We ran DFT-LDA on TeO2 (tellurium dioxide) (space group #5) (+3% biaxial strain in the (100) plane, other dimensions held) and found that its theoretical bandgap is 3.06 eV. Experiment gives unstrained TeO2 (amorphous) an optical gap of 3.37 eV. We ran hybrid DFT (HSE06) on CaScRh2 (space group P4/mmm) and found that its theoretical bandgap is 0.00 eV. We ran B3PW91 on Al2InYN4 (space group #82) (+3% biaxial strain in the (001) plane) and found that its theoretical bandgap is 3.19 eV. When Zn6NbZrY4 (space group #12) is calculated with SG4, the theoretical bandgap is 0.00 eV. We ran hybrid DFT (HSE06) on TlIrRuHf (space group #216) (on the lattice of HfRuIrAl) and found that its theoretical bandgap is 0.00 eV. We ran DFT (PBEsol) on AgCuHgSnS4 (space group I-4) (+1.5% biaxial strain in the (100) plane) and found that its theoretical bandgap is 0.00 eV. When Sn7Ge4Si (space group #156) is calculated with hybrid DFT (HSE06), the theoretical bandgap is 0.00 eV. When Mg5CaP4 (space group #164) (+2.4% biaxial strain in the (0001) plane) is calculated with DFT (PBEsol), the theoretical bandgap is 0.92 eV. We ran hybrid DFT (HSE06) on BeSe (space group P42/mnm) (+2% uniaxial strain along [001], other dimensions held) and found that its theoretical bandgap is 3.80 eV. Experimentally, unstrained BeSe (F-43m) has a band gap of 4.2 eV. When Mo2V3 (space group #166) (at 12 GPa) is calculated with DFT (PBEsol), the theoretical bandgap is 0.00 eV. We ran HISS on W4MoAl (space group P4/mmm) and found that its theoretical bandgap is 0.00 eV. We ran TASK on InGaPAs (space group Pmm2) and found that its theoretical bandgap is 1.33 eV. When enargite Cu3AsS4 (+1% biaxial strain in the (100) plane) is calculated with hybrid DFT (HSE06) (remark: doubtful: the result may owe much to the strain of another method's geometry), the theoretical bandgap is 0.94 eV. As measured, unstrained Cu3AsS4 (Pmn21) has a band gap of 1.24 eV. We ran DFT-LDA on Ba2CaWO6 (barium calcium tungstate) (space group #12) (+2% uniaxial strain along [001], other dimensions held) and found that its theoretical bandgap is 2.79 eV. As measured, unstrained Ba2CaWO6 (I4/m) has a band gap of 3.6 eV (powder, diffuse reflectance). We ran HSEsol on Pd5TiSi4 (space group #123) and found that its theoretical bandgap is 0.00 eV. We ran r2SCAN+rVV10 on CdHg2SeTe2 (space group #8) (on the lattice of Hg2ZnSeTe2) (remark: doubtful: the gap is so narrow that the bands may be crossed or inverted) and found that its theoretical bandgap is 0.04 eV.